Computed values

2 nm of TiN with Σ5(210) boundaries lined with Al and B
functional: our DFT code (PBE) with saddles
log₁₀ of the lifetime τ in hours: -0.35
Cu solution energy: 0.264 eV
copper migration energy: 0.869 eV
grain boundary energy: 1.74 J m⁻²

BaAs4O6Te [No. 191]
functional: r²SCAN+rVV10
net magnetic moment μ: 0.00 μ_B/atom

NV defect in the −1 charge state with Ge in the cap position in zinc-blende SiC (1.3% ¹³C, 3.9% ²⁹Si)
functional: r²SCAN hyperfine tensors in a cluster-correlation expansion
free-induction decay time T2*: 0.477 µs
spin-echo decoherence time T2: 1.50 ms

hexagonal close-packed yttrium
functional: PBE
D_calc: 4.49 g cm⁻³
energy relative to competing phases: 0 meV per atom
cohesive energy Ec: 4.19 eV/atom
DOS at the Fermi level: 1.93 per eV per atom
lab value: density = 4.472 g/cm³ (hcp), cohesive energy = 423.6 kJ/mol

yttrium oxide iodide (001) surface [No. 129]
functional: r²SCAN+D4
IP: 6.58 eV

F–Si–O–Si(NH)–Br dimers at +2% strain
functional: VASP (PBE, half hole)
O 1s core-level shift: -0.89 eV
left-atom Si 2p BE shift: 1.90 eV

Ga3InSb4 at −0.8% strain
functional: PBEsol
energy of formation from the binary constituents: 13.3 meV per atom

lanthanum oxide bromide [No. 129]
functional: r2SCAN
D_calc: 5.95 g cm⁻³
energy relative to competing phases: -161 meV per atom
cohesive energy Ec: 5.99 eV/atom
lab value: density = 6.11 g/cm³ (PbFCl type, X-ray density from lattice constants, X-ray diffraction)

HoRhZn [No. 62]
functional: r2SCAN
ΔHf: -0.79 eV/atom

CsNb2S4 [P-6m2]
functional: r2SCAN
ΔHf: -1.45 eV/atom

AcBeSi [No. 109]
functional: PBEsol
net magnetic moment μ: 0.00 μ_B/atom

Cs2Cu2TiSe4 [P42/mcm], neutral Se vacancy, Se-rich
functional: r2SCAN
defect formation enthalpy ΔHf: 3.95 eV

LiAsClF5 [No. 1]
functional: r²SCAN+rVV10
CBM effective mass: 1.17 m0

KRhSb [P63/mmc]
functional: a learned potential, which relaxed it where DFT didn't
volume after relaxation with a machine-learning potential only: 29.07 Å³ per atom
MLIP formation energy of the MLIP-relaxed structure: -0.133 eV/atom
energy above hull after MLIP-only relaxation: 358 meV per atom

CsPdBr3 [No. 14], Se_Br defect
functional: r²SCAN+rVV10, against HSE06's band edges
donor CTL below the CB minimum: 1.73 eV
acceptor CTL w.r.t. VBM: 2.05 eV
deepest defect energy level (above the VBM or below the CBM, whichever is closer): 0.75 eV

BAs containing 10^19.7 Be atoms/cm³, grown at 725 °C and anion richness 0.6 (0 = anion-poor, 1 = anion-rich)
functional: our DFT code (r²SCAN)
remark: in holes, at the solubility limit
log10 of the doping limit in cm⁻³: 19.08

Ba–P in 10 nm of Ga19In17N36
functional: HSE06 with charge correction, with the valence edge from PBE+U shifted to HSE06
defect level position above Ev: 1.549 eV

Si with 35% Ge, doped with 10^20 cm⁻³ Ga, grown at 700 °C
functional: HSE (25% exact exchange in Si, 33% in Ge) defect energies with mass action
log10 of the free hole concentration p in cm⁻³: 20.00
decimal logarithm of the compensation charge density in cm⁻³: 12.79
log₁₀ solid solubility (cm⁻³): 19.66
chemical potential excess over saturation: 0.142 eV

Cr3Si-type trimolybdenum silicide, H_i defect
functional: r2SCAN
binding energy of a single interstitial H atom: -1.04 eV
volume change on inserting one H atom: 3.5 Å³
change in total magnetic moment of the cell on adding one H atom: 0.00 Bohr magnetons

KCoS2 [No. 166]
functional: r²SCAN+rVV10
D_calc: 3.73 g cm⁻³
energy relative to competing phases: 28 meV per atom
cohesive energy Ec: 3.84 eV/atom

spinel magnesium scandium sulfide
functional: r2SCAN
mean atomic volume: 21.6 Å³ per atom
lab value: volume = 21.43 Å³/atom (diffraction)

SrPbSnF6 [No. 2]
functional: r²SCAN+rVV10
calculated direct band gap: 3.75 eV

WO2Cl2 [Cc]
functional: r²SCAN+rVV10
D_calc: 4.62 g cm⁻³
energy relative to competing phases: -18 meV per atom
cohesive energy Ec: 5.16 eV/atom
lab value: WO2Cl2 (phase not stated): density = 4.67 g/cm³

Re4Te3Se5 [P1]
functional: HSE06
calculated direct band gap: 1.45 eV

Pt3P2 (10-11) surface [No. 166]
functional: r2SCAN
surface energy σ: 0.63 J m⁻²

anticotunnite dimagnesium silicide
functional: r2SCAN
net magnetic moment μ: 0.00 μ_B/atom

CdBrCl [Pnma]
functional: r²SCAN+rVV10
net magnetic moment μ: 0.00 μ_B/atom

LaPd2Tl [No. 225]
functional: r2SCAN
calculated electronic band gap: 0.00 eV

spinel Lu2CdSe4
functional: r²SCAN+rVV10
D_calc: 6.80 g cm⁻³
energy relative to competing phases: -5 meV per atom
cohesive energy Ec: 4.75 eV/atom
lab value: density = 6.76 g/cm³ (spinel, X-ray density)

YMgI5 [No. 87]
functional: r²SCAN+rVV10
mean atomic volume: 40.0 Å³ per atom

NdIrSi3 [No. 107]
functional: r2SCAN
D_calc: 7.90 g cm⁻³
energy relative to competing phases: -39 meV per atom
DOS at the Fermi level: 0.28 per eV per atom

Si: the Si(001) surface with 1 B, 1 Ge and 1 Si added, structure 622a3e
functional: our DFT code (PBEsol)
total energy change from the initial state: 0.05 eV